Compound, Symmetry, System, observed, Functional, Remark, Result
AgInO, Cmme, -, -, DFT-PBEsol, -, D_calc 7.373 g/cc; mean nearest-neighbor separation 2.151 Å; a-axis lattice constant 6.788 Å; unit-cell parameter b 8.679 Å; c 3.650 Å; average nearest-neighbor distance at the 2-coordinate Ag site 2.104 Å
CdTeMoO6, -, "two-dimensional structure, +1.5% biaxial strain in its plane", -, HSE06@PBE, -, theoretical E_g (direct) 4.989 eV
MgZn5O6, P3m1, -1.5% biaxial strain in the (10-10) plane, -, rigid-ion Morse (force field), -, strain energy per atom 2.385 meV/atom; mean in-plane normal stress in the tension-positive convention -2.142 GPa
ordered GaSb0.75P0.25, P-43m, -, -, DFT-PBEsol, -, a-axis lattice constant 5.935 Å; D_calc 5.363 g/cc; mean nearest-neighbor separation 2.499 Å; minimum first-shell coordination distance d_min of P 2.425 Å; longest P–neighbour distance in the first coordination sphere 2.425 Å
AlB2 (aluminum diboride), P6/mmm, -, -, rSCAN, -, cell volume per atom 8.4 A^3/atom
ZrMo2O8 (zirconium molybdate), -, two-dimensional structure, -, DFT-r2SCAN, -, ionisation energy 9.20 eV
MoSe2 (molybdenum diselenide), -, two-dimensional structure, -, r²SCAN+rVV10, -, ionisation energy 5.58 eV
Ga2NiTa, I4/mmm, -, -, DFT-PBEsol, -, cell volume per atom 14.5 A^3/atom
HfGePbO6, P2, -, -, HSE06@PBE, -, theoretical band gap 3.76 eV
Cd4CuAuLi2, R3m, -, -, PET-OMAD-S (machine-learned potential), -, E_f -0.20 eV per atom
GePb4C5, R3m, -, -, DFT-PBEsol, -, D_calc 9.332 g/cc; mean nearest-neighbor separation 2.037 Å; a-axis lattice constant 3.238 Å; c 56.51 Å; mean distance between the Pb site and its first-shell neighbors 2.811 Å
B2 RuGa, Pm-3m, -, a = 3.01 Å (CsCl type), DFT-PBE, -, D_calc 10.21 g/cc; mean nearest-neighbor separation 2.623 Å; a-axis lattice constant 3.029 Å; average nearest-neighbor distance at the 8-coordinate Ru site 2.623 Å
ZrGeO4 (zirconium germanate), I-4m2, -, -, GW (G0W0 from PBE), -, theoretical band gap 4.83 eV
Ni6PtFe, Fm-3m, -, -, DFT-PBEsol, -, cell volume per atom 11.2 A^3/atom
Co2MoHfSi2, Pmc2_1, -0.75% biaxial strain in the (001) plane, -, PET-MAD-S 1.6 (machine-learned potential), -, cell volume per atom 13.1 A^3/atom
AuNi7, Fm-3m, on the lattice of CuNi7, -, DFT-PBEsol, -, bulk modulus B_0 310 GPa
VTiO4, Cmmm, -, -, DFT-PBE, -, longest O–neighbour distance in the first coordination sphere 2.021 Å
perovskite yttrium chromite, -, spins alternating (010) planes, -, DFT-PBE, -, theoretical band gap 1.18 eV
Zn5S3Se2, R3m, -1% uniaxial strain along [1-100], -, DFT-PBE, -, a-axis lattice constant 3.905 Å; c 48.36 Å; D_calc 4.500 g/cc; mean nearest-neighbor separation 2.385 Å; minimum first-shell coordination distance d_min of Zn 2.352 Å; longest Zn–neighbour distance in the first coordination sphere 2.487 Å
Co2RhIr, Cm, -, -, WC, -, magnetic moment per atom 0.60 Bohr magnetons per atom
GaP (gallium phosphide), -, -, volume 20.24 Å³/atom (diffraction), PBEsol+D3(BJ), -, cell volume per atom 20.1 A^3/atom
Ag2PbHfO4, P-3m1, -, -, MACE-MPA-0 (machine-learned potential), -, Voigt–Reuss–Hill shear modulus 16.90 GPa; polycrystalline Young's modulus (Hill) 47.93 GPa; c11 140.3 GPa; c12 64.25 GPa; c13 77.70 GPa; c33 169.1 GPa
SnZrSr2O6, Fm-3m, -, -, DFT-PBEsol, -, E_f -2.84 eV per atom
PbSi4C5, R3m, -, -, HSE06+D3(BJ), -, theoretical E_g (direct) 1.863 eV
InBiSeTe2, -, two-dimensional structure, -, DFT (LDA), -, directionally averaged hole effective mass (harmonic mean) 0.229 m0; average in-plane Young's modulus Y_2D 40.99 N/m
Hf6TaNbC8, C2/m, -, -, SevenNet-0 (machine-learned potential), without LO-TO splitting, ω_max(Γ) 661 1/cm
AgLiCO3, Pm, -, -, DFT-PBE, -, E_f -1.29 eV per atom
Zn2MgO3, P3m1, -1.5% biaxial strain in the (0001) plane, -, DFT-PBE, -, m_e* 0.22 m0
C (carbon), -, "two-dimensional structure, -1% biaxial strain in its plane", -, DFT-HSE06, doubtful: it includes the strain energy of another functional's geometry, strain energy per atom 4.902 meV/atom
hexagonal tungsten carbide, -, "-3% biaxial strain in the (0001) plane, other dimensions held", -, DFT-PBE, without LO-TO splitting, ω_max(Γ) 652 1/cm
NbTi2, P-3m1, -, -, WC, -, density of electronic states g(E) within roughly 0.2 eV on either side of the Fermi level 1.368 states/eV per atom
AlCuC2O6, R-3, -0.75% biaxial strain in the (0001) plane, -, DFT-r2SCAN, -, cell volume per atom 9.0 A^3/atom